trigonal Ti3Ta2NbRu6 (P-3m1, trigonal) was studied in r²SCAN, where its lattice constant a equals 4.401 Å and its lattice constant c equals 10.79 Å.
Within PBEsol+D3(BJ), the (11-20) surface of SrSbAsO6 (P312) (7.7 Å film) is found to have an electron affinity of 4.69 eV.
Within r²SCAN, the (11-20) surface of HgZnS2 (R3m) (5.9 Å film) is found to have a calculated smallest direct gap of 1.901 eV.
Within WC, a Fe_Se center in orthorhombic SrSeO3 (Pnma, orthorhombic) (substituted fraction x = 1/8) is found to have a calculated gap between filled and empty levels of 0.659 eV.
Within SOGGA11, monoclinic Sr4NbSb3O14 (Cm, monoclinic) (remark: doubtful) is found to have a hole mass (harmonic mean over directions) of 1.820 m_e.
Within r²SCAN, Mg2Pt4Pd2B (I4/mmm) is found to have a formation energy of -0.69 eV per atom.
Within r²SCAN, an Y_La center in tetragonal LaNiGa3 (I4mm, tetragonal) (substituted fraction x = 1/5) is found to have a lattice constant a of 4.257 Å, a lattice constant c of 10.18 Å, a mean distance from the doped site to its 17 nearest neighbours of 3.280 Å and a change in volume per atom of -1.488 %.
Within PBEsol+SOC, Dy substituting for Y (site 2 of 2) in YInO3 (P63cm) (1 in 6) is found to have a calculated widest gap near the Fermi level of 1.763 eV and a calculated gap between filled and empty levels of 0.044 eV. Experimentally, undoped YInO3 (P63cm) has a band gap of 3.8 eV (powder, diffuse reflectance edge).
A (11-20) slab of trigonal MnFe2Ni (P3m1, trigonal) (3.7 Å thick film) was studied in HSE12s, where its magnetic moment equals 2.96 μB per atom.
Within r²SCAN, a Si_B center in monoclinic SrB2F8 (C2/m, monoclinic) (substituted fraction x = 1/8) is found to have a net spin moment of the cell of 1 μB and a largest spin moment on one atom of 0.160 μB.
Within PET-OMAD-S+D3(BJ) (machine-learned potential), a Li_Mg center in monoclinic ordered Cs0.5K1.5MgPb (Pm, monoclinic) (substituted fraction x = 1/8) is found to have a substitution energy of 0.08 eV.
Within r2SCAN+rVV10, a Mo_Mg center in orthorhombic MgSiN2 (Pna21, orthorhombic) (substituted fraction x = 1/8) is found to have a net spin moment of the cell of 2 μB and a largest spin moment on one atom of 1.129 μB.
Within r2SCAN+SOC, a Zn_Si center in tetragonal HfCu2Si2 (I4/mmm, tetragonal) (substituted fraction x = 1/10) is found to have a substitution energy of -0.11 eV.
Within HSE06, a (110) slab of tetragonal ordered PbS0.6Se0.4 (I4/mmm, tetragonal) (6.0 Å thick film) is found to have an ionization energy of 4.72 eV.
Within HSE06, the (110) surface of Y2NiF8 (C2/m) (11.0 Å film) is found to have an electron affinity of 1.58 eV.
Mn5Si3-type Y5Si3 was studied in MS1, where its density of states within about 0.4 eV of the Fermi level equals 0.545 states/eV per atom.
A (100) slab of tetragonal Zr6AuAg (I4/mmm, tetragonal) (9.0 Å thick film) was studied in PET-OMat-S (machine-learned potential), where its surface energy equals 1.47 J/m².
Within PBEsol, a neutral Co-on-B antisite in TlCoB2O6 (R-3) (30-atom cell, from the pure elements) is found to have a formation energy of 3.59 eV.
Within HISS, cubic Ti3In (Pm-3m, cubic) is found to have a density of states within about 0.4 eV of the Fermi level of 0.806 states/eV per atom.
Within r²SCAN, triclinic ordered Sr0.5Ca0.5AgO2 (P-1, triclinic) is found to have a volume of 14.4 Å³ per atom.
Within PBEsol, the (11-20) surface of HfNbCSn (P-3m1) (6.5 Å film) is found to have a density of states within about 0.2 eV of the Fermi level of 0.667 states/eV per atom.
Within HSE06, a Zn_Cd⁰ center (site 1 of 3) in trigonal MgCd3Zn2Se6 (P3m1, trigonal) (48-atom simulation cell) is found to have a mean outward shift of the defect site's first shell of neighbours of -0.141 Å and a largest shift of a host atom of 0.174 Å.
The (010) surface of TiCu2 (Cmcm) (4.5 Å film) was studied in LDA (remark: doubtful: it includes the strain energy of another functional's geometry), where its surface energy equals 1.93 J/m².
Within TASK, an atomically thin sheet of orthorhombic GaSBr (Pmn21, orthorhombic) (number of layers: 1) is found to have an ionization energy of 7.23 eV.
Within PET-OMat-S (machine-learned potential), tetragonal Ru4Al (I4/m, tetragonal) is found to have a volume of 13.9 Å³ per atom.
Within vdW-DF2, a Sc_Pt center (next to 3 Pt and 3 Te) in mitrofanovite Pt3Te4 (substituted fraction x = 1/12) is found to have a density of states within about 0.4 eV of the Fermi level of 0.496 states/eV per atom.
Ge substituting for As in Sb4AsTe7 (P-3m1) (1 in 4) was studied in r2SCAN+D3(BJ), where its substitution energy equals -0.62 eV.
A (10-10) slab of hexagonal Hf3Cu4Si2 (P-62m, hexagonal) (21.6 Å thick film) was studied in HSE03, where its calculated band gap equals 0.00 eV.
Within PET-MAD-S 1.6 (machine-learned potential), HfTi3C2As2 (P3m1) is found to have a volume of 13.9 Å³ per atom.
A Ta_W⁰ center in orthorhombic Ta2WMo2 (Fmm2, orthorhombic) (35-atom supercell, elemental reference states) was studied in HSE06 (remark: doubtful: it includes the strain energy of another functional's geometry), where its formation energy equals -0.18 eV.
Within PBEsol, a (100) slab of orthorhombic K2NaI3 (Immm, orthorhombic) (9.5 Å thick film) is found to have an electron affinity of 2.07 eV.
A Bi_Ag center in orthorhombic AgCNS (substituted fraction x = 1/8) was studied in PET-OMat-S (machine-learned potential), where its substitution energy equals 1.10 eV.